First-principles data

the NiHfGe2 (100) surface [No. 31] (3.9 Å slab) was studied in DFT-LDA (remark: doubtful), where its electron work function equals 5.05 eV.

ordered Ba1.5Sr0.5MgS2Br2 [No. 38] was studied in DD-RSH-CAM, where its theoretical E_gap equals 4.25 eV.

Within DFT-LDA, a neutral Sn monovacancy (VSn) (next to 1 Se and 5 Te) in Sn2Ge4SeTe5 [No. 1] (relative to the pure elements, supercell of 24 atoms) is found to have a formation energy of 0.66 eV.

the Cu3Pt2 (001) surface [No. 84] (7.6 Å slab) was studied in HSE (remark: doubtful: it includes the strain energy of another functional's geometry), where its surface energy equals 1.71 J/m^2.

U2PN2 [No. 164] was studied in HSE, where its mean density of states in a window of roughly ±0.2 eV centred on EF equals 0.260 states/eV per atom, its near-EF spin polarization equals 99.80 % and its largest atomic spin magnetic moment equals 1.208 Bohr magnetons. Measurements on U2PN2 (P-3m1) find an ordered moment of 1.7 μB (for U, 4 K, neutron diffraction).

Within GGA-PBEsol, the Au2Pt (11-20) surface [No. 164] (7.1 Å slab) is found to have a mean density of states in a window of roughly ±0.2 eV centred on EF of 0.562 states/eV per atom.

Within GGA-PBEsol, CdZn2CuMg3Si2 [No. 38] is found to have a mean density of states in a window of roughly ±0.4 eV centred on EF of 0.317 states/eV per atom.

Within r²SCAN, a Cd-for-In substitution (CdIn) in ordered In0.25Ga0.5Al0.25As [No. 25] (1 out of 4) is found to have a theoretical maximum bandgap in the neighbourhood of the Fermi energy of 0.713 eV and a theoretical energy of the lowest unoccupied state relative to the highest occupied state of 0.000 eV.